First-principles data

rutile-type ruthenium dioxide, under 4.5 GPa by PBE -> atomic volume 10.5 Å³/atom; vs experiment: RuO2 (P42/mnm) at ambient pressure: volume 10.46 Å³/atom (diffraction)
TaMo3S8 in Imm2, orthorhombic, ε_[010] = +0.5%, uniaxial by vdW-DF-C09 -> N(E) within ~0.4 eV of EF 0.231 states/eV per atom
W2VCrN4 in Pmm2, orthorhombic, ε_[100] = +1%, uniaxial by MACE-MPA-0 (machine-learned potential) -> atomic volume 9.4 Å³/atom
ordered Sc0.4In0.2Ga0.4N in R-3m, rhombohedral by PBEsol -> average electron effective mass 0.33 mₑ
HfTaC2 in Cm, monoclinic by LDA (remark: doubtful: it includes the strain energy of another functional's geometry) -> ΔEf -0.87 eV atom⁻¹
Lu2GaAlO6 in Cm by PBE -> calculated smallest direct gap 3.381 eV
HfNbGe4 in F222, orthorhombic by r2SCAN -> ΔEf -0.37 eV atom⁻¹
full-Heusler NbFe2Al by MACE-MPA-0 (machine-learned potential) -> atomic volume 13.0 Å³/atom